Simulation summary

Crystal	Symmetry	Method	Remark	Result	measured
BaSnHf$_{2}$O$_{6}$	P4/mmm, no. 123	SevenNet-l3i5 (machine-learned potential)	-	shear modulus (VRH average) 78.35 GPa; Young's modulus (Voigt–Reuss–Hill average) 202.2 GPa; C11 307.6 GPa; C12 92.63 GPa; C13 85.59 GPa; C33 302.7 GPa	-
InLiO	P4/mmm	SevenNet-0 (machine-learned potential)	-	shear modulus (VRH average) 28.71 GPa; Young's modulus (Voigt–Reuss–Hill average) 74.53 GPa; max. Γ phonon freq. (computed cell) 375.8 cm⁻¹	-
ZrTi$_{7}$N$_{8}$	P2/m, no. 10	MACE-MPA-0 (machine-learned potential)	-	shear modulus (VRH average) 151.1 GPa; Young's modulus (Voigt–Reuss–Hill average) 376.7 GPa	-
full-Heusler TaFe$_{2}$Al	-	GGA-PBE	-	shear modulus (VRH average) 139.8 GPa; Young's modulus (Voigt–Reuss–Hill average) 346.4 GPa; C11 404.1 GPa; C12 130.3 GPa; C44 141.7 GPa	-
SrHfSe$_{3}$	Pm$\bar{3}$m, no. 221	GGA-PBEsol	-	shear modulus (VRH average) 31.19 GPa; Young's modulus (Voigt–Reuss–Hill average) 81.28 GPa; C11 136.7 GPa; C12 34.75 GPa; C44 22.21 GPa	-
ZrWGe$_{4}$	P2, no. 3	PET-MAD-S 1.6 (machine-learned potential)	-	shear modulus (VRH average) 91.77 GPa; Young's modulus (Voigt–Reuss–Hill average) 222.7 GPa; isotropic Poisson ratio (VRH) 0.213; polycrystalline longitudinal sound velocity 5.138 km s⁻¹; transverse sound velocity v$_{t}$ of the polycrystalline aggregate 3.102 km s⁻¹; elastic Debye temperature θ$_{D}$ 401.8 K	-
Ti4GeSi	P-6m2	MACE-MPA-0 (machine-learned potential)	-	shear modulus (VRH average) 72.40 GPa; Young's modulus (Voigt–Reuss–Hill average) 188.7 GPa; C11 276.7 GPa; C12 161.6 GPa; C13 72.83 GPa; C33 282.4 GPa	-
NaLiCu2Se2	P4mm	PET-OMat-S (machine-learned potential)	-	shear modulus (VRH average) 16.42 GPa; Young's modulus (Voigt–Reuss–Hill average) 41.80 GPa; C11 89.38 GPa; C12 12.38 GPa; C13 23.46 GPa; C33 25.59 GPa	-
Ga$_{2}$AlP$_{2}$Sb	P3m1, no. 156	PET-OMAD-S (machine-learned potential)	-	shear modulus (VRH average) 35.90 GPa; Young's modulus (Voigt–Reuss–Hill average) 91.56 GPa; C11 118.8 GPa; C12 45.52 GPa; C13 35.41 GPa; C33 141.2 GPa	-
t-HfO$_{2}$	-	GGA-PBEsol	doubtful	shear modulus (VRH average) 69.59 GPa; Young's modulus (Voigt–Reuss–Hill average) 187.2 GPa; isotropic Poisson ratio (VRH) 0.345	HfO2 (P21/c): shear modulus 109.2 GPa (powder, sonic resonance at room temperature); HfO2 (monoclinic, P21/c): Young's modulus 240 GPa (298 K); HfO2 (phase not stated): Poisson's ratio 0.25 (bulk value)
TaNb$_{2}$P$_{3}$	P$\bar{3}$m1, no. 164	SevenNet-0 (machine-learned potential)	-	shear modulus (VRH average) 19.77 GPa; Young's modulus (Voigt–Reuss–Hill average) 56.89 GPa; C11 189.4 GPa; C12 124.8 GPa; C13 169.5 GPa; C33 193.2 GPa	-
Fe$_{5}$Ni$_{3}$	Cmmm, no. 65	EAM (force field)	doubtful: it relaxed to a cell whose proportions differ from the given one's by over 8%	shear modulus (VRH average) 53.92 GPa; Young's modulus (Voigt–Reuss–Hill average) 144.6 GPa; isotropic Poisson ratio (VRH) 0.341; polycrystalline longitudinal sound velocity 5.233 km s⁻¹; transverse sound velocity v$_{t}$ of the polycrystalline aggregate 2.573 km s⁻¹; elastic Debye temperature θ$_{D}$ 380.0 K	-